Computed values

| Crystal | Symmetry | System | Functional | Result | experiment |
|---|---|---|---|---|---|
| ZrH3 (zirconium trihydride) | Pm-3n, no. 223 | - | DFT (r2SCAN) | shear modulus μ 71 GPa; E 183 GPa | - |
| Ca1 La2 Se4 | I-42d, no. 122 | - | HSE06, on the structure from HSEsol, of the electrons alone, at long wavelengths | index of refraction calculated with HSE06 2.741; HSE06 birefringence 0.014 | - |
| B2 Ta3 W4 | Cmmm, no. 65 | (081) surface | DFT (r2SCAN) | specific surface energy 3.47 J/m2 | - |
| Mn4 N5 Zn1 | I4/m, no. 87 | compare: mixture | LDA against the same mixture relaxed again | ΔE_LDA vs. competing-phase mixture 67 meV per atom | - |
| Al3 N4 Sc1 | Amm2, no. 38 | - | DFT (r2SCAN) | static k value 9.4 | Sc0.25Al0.75N (alloy, wurtzite, P63mc): static permittivity 22 (film, along c, 300 K, capacitance-voltage) |
| Be4 O7 Se1 | P1, no. 1 | - | DFT (r2SCAN) | enthalpy of formation -2.11 eV/atom | - |
| (SF3)(BF4) (trifluorosulfonium tetrafluoroborate) | I222, no. 23 | (112) surface | r2SCAN+rVV10 | specific surface energy 0.07 J/m2 | - |
| Bi1 Cd1 Mg1 Sb3 | P1, no. 1 | - | r2SCAN+rVV10 | net spin moment 0.00 μB per atom | - |